DFT results

NbTaO5 [Cm], (010) surface plane, film 3.9 angstroms in thickness | DFT-r2SCAN | calculated lowest direct band-gap energy E_dir: 3.201 eV
ordered SnPtSe3.5S0.5, 2D slab | HSE06@PBE | calculated band-gap energy: 1.48 eV
AlB2-type manganese diboride [P6/mmm], chlorine-for-boron substitution (Cl_B), sublattice concentration 1/16 | DFT (LDA) | DOS near EF (about ±0.4 eV): 0.470 states/eV per atom | spin polarisation in the vicinity of the Fermi level: -4.97 % | maximum spin magnetic moment on a single atom: 2.472 μ_B
rocksalt hafnium nitride, (001) surface plane, film 4.5 angstroms in thickness | DFT (LDA) (remark: doubtful: it includes the strain energy of another functional's geometry) | surface energy σ: 1.98 J/m2
orthorhombic germanium selenide, 2D slab, 4 monolayers | HSE06@PBE | valence band maximum below the vacuum level: 4.82 eV [experiment: GeSe (orthorhombic (GeS-type, Pnma)): ionisation energy = 5.47 eV (photoemission)]
Pb3SSe2 [Immm], (010) surface plane, film 6.0 angstroms in thickness | PBE0@PBE | E_vac − E_CBM: 2.50 eV
BiNbCl [P3m1], 2D slab, 3 monolayers | rev-vdW-DF2 (remark: doubtful) | work function φ: 4.15 eV
GaInNSb [R3m] | DFT-PBEsol | atomic volume: 21.4 A^3/atom